Computed values

Within r²SCAN+DMFT at 600 K with J = 0.2 eV and a fixed double counting, Fe5Ni7 (P4/mmm, #123) (j: 0.2, double counting: fixed, bands: r2scan, kelvin: 600) (remark: with mostly assumed scattering) is found to have a paramagnet's electronic thermal conductivity at 600 K by DMFT of 44.1 W/(m K). Within derived from AMSET without the carriers' screening of phonons (r²SCAN's bands fitted to HSE06's, with spin-orbit coupling), and from the phonons' Boltzmann equation (r²SCAN), chalcopyrite copper aluminum sulfide is found to have a peak figure of merit with holes at 600 K for the lattice scaled from 300 K of 0.249. K3SmO3 (Imma, #74) was studied in full matrix elements in PBEsol, on HSE06's bands, where its electron mobility from full matrix elements equals 32 cm²/(V s). Within r2SCAN meta-GGA, a (100) slab of YPt2Si (Pnma, #62) is found to have a surface energy of 1.60 J/m2. A (118) slab of Hf3TaRu4 (P4/mmm, #123) was studied in r2SCAN meta-GGA, where its surface energy equals 2.59 J/m2. Experiment gives Mg2(BO3)F (Pnma) a volume of 9.69 Å³/atom (diffraction). Mg2(BO3)F (Pnma, #62) was studied in r2SCAN meta-GGA, where its volume equals 9.7 Å³/atom. Within r2SCAN meta-GGA, Ti5ON4 (Immm, #71) is found to have a ratio of the second-greatest to the greatest of the three principal plasma energies of 0.91, a share of sunlight that a flat surface absorbs of 20 %, a transmittance of daylight through a film 10 nm thick of 57 %, a plasmonic quality −ε1/ε2 at 633 nm of 2.70, a reflectance at 633 nm of 83 % and a contrast of the reflectance between polarisations at 633 nm of 0 points. BaIn2Te4 (Cccm, #66) was studied in HSE06 hybrid DFT, where its least vertical distance from the electrons' band to the next, near its edge, in HSE06, up to 5 eV equals 0.80 eV.